1. rhombohedral Al4 Mn1 Pd2 [R-3m], antiferromagnetic order between adjacent (10-10) planes: DFT-HSE06 magnetic moment per atom 0.00 μ_B/atom
2. tetragonal Al2 As1 Ga1 P2 [I4mm], +1% equibiaxial strain in (110): DFT-r2SCAN atomic volume 17.2 Å³ per atom
3. tetragonal Al1 Fe1 Ga4 [I4/mcm], uniaxially strained by +3% along [110]: MACE-MPA-0 (machine-learned potential) atomic volume 15.7 Å³ per atom
4. B-tantalum pentoxide: DFT-HSE06 unit cell dimension a 12.82 Å, b 4.875 Å, unit-cell edge length c 5.536 Å, D_calc 8.724 g cm⁻³, average nearest-neighbor distance 1.890 Å, β (conventional cell) 103.5 degrees [experiment: a = 12.785, b = 4.854, c = 5.528 Å (X-ray powder diffraction, on the paper's own axes); Ta2O5 (rhombic): density = 8.2 g/cm³]
5. Ir6SnGe [I-42m]: MS1 N(E) within ~0.4 eV of E_F 0.665 states/eV per atom
6. monoclinic Fe1 Ir1 La1 Si2 [C2]: PET-OMat-S (machine-learned potential) modulus of rigidity (Hill average) 85.29 GPa, Young's modulus (Voigt–Reuss–Hill average) 208.7 GPa, largest normal-mode wavenumber at the simulation cell's Brillouin-zone center 400.6 cm^-1, energy relative to the ordered I-4m2 structure -2.280 meV/atom, ν (Hill average) 0.224, polycrystalline longitudinal sound velocity 5.274 km s⁻¹
7. monoclinic As3 Co10 Mg2 P1 [C2]: DFT-PBEsol computed bandgap energy 0.00 eV
8. Mg3MoO6 [R3]: DFT-PBEsol C33 248.5 GPa, C44 70.47 GPa, ν (Hill average) 0.282, polycrystalline longitudinal sound velocity 7.730 km s⁻¹, polycrystalline shear wave velocity 4.261 km s⁻¹, θ_D^el 646.6 K
9. trigonal Co2 La6 Pd1 [P-31m]: SOGGA N(E) within ~0.2 eV of E_F 1.099 states/eV per atom
10. tetragonal Ba1 F1 Sc1 Si1 [P4/nmm]: DFT (LDA) atomic volume 23.4 Å³ per atom
11. Ti3Pd4Si4 [Immm]: DFT (LDA) N(E) within ~0.4 eV of E_F 0.609 states/eV per atom
12. half-Heusler ErNiBi [F-43m]: PBEsol+U magnetic moment per atom 1.00 μ_B/atom